At the LDA level, monoclinic Zr3Hf3S2Se10 (Cm, monoclinic) (remark: doubtful: it includes the strain energy of another functional's geometry) shows an E_f of -1.39 eV atom⁻¹.
Measurements on AlCuNi2 (alloy, Pm-3m) find a formation enthalpy of -155.6 kJ/mol, or -0.4032 eV/atom (high-temperature direct reaction calorimetry). According to PBEsol, orthorhombic AlCuNi2 (Pmmm, orthorhombic) has an E_f of -0.37 eV atom⁻¹.
At the HSE06 level, monoclinic Ni3PtSi4 (P2_1/m, monoclinic) (remark: doubtful: it includes the strain energy of another functional's geometry) shows an E_f of -0.59 eV atom⁻¹.
At the HSE06 level, rhombohedral MnSrF6 (R-3m, rhombohedral) shows an E_f of -3.11 eV atom⁻¹.
At the SevenNet-0 (machine-learned potential) level, LuWN3 (R3c) shows an E_f of -1.03 eV atom⁻¹.
At the BEEF-vdW level, a freestanding sheet of monoclinic Nb2TiSnS8 (C2, monoclinic) (1L) shows an E_f of -0.87 eV atom⁻¹.
At the SevenNet-l3i5+D3(BJ) (machine-learned potential) level, orthorhombic gadolinium scandate shows an E_f of -3.62 eV atom⁻¹.
According to r2SCAN+SOC, tetragonal Sc4Mg5 (I4/mmm, tetragonal) has an E_f of -0.04 eV atom⁻¹.
At the HSE06 level, tetragonal TlZn2AgS4 (I-42m, tetragonal) shows an E_f of -0.55 eV atom⁻¹.
According to SG4, monoclinic Ga2InAg3Se6 (C2/m, monoclinic) has an E_f of -0.30 eV atom⁻¹.
According to MACE-MPA-0 (machine-learned potential), monoclinic La2SeS3 (Pc, monoclinic) has an E_f of -1.85 eV atom⁻¹.
According to r2SCAN+D3(BJ), monoclinic Ga2PtY2 (C2/m, monoclinic) has an E_f of -1.03 eV atom⁻¹.
According to r2SCAN, In2PAs (Pca21) has an E_f of -0.25 eV atom⁻¹.
At the HSE06 level, GdBiO3 (Cm) shows an E_f of -2.30 eV atom⁻¹.
According to PBEsol, tetragonal CoLaGe3 (I4mm, tetragonal) has an E_f of -0.69 eV atom⁻¹.
At the r2SCAN level, Be2MgZn5S8 (Amm2) shows an E_f of -1.11 eV atom⁻¹.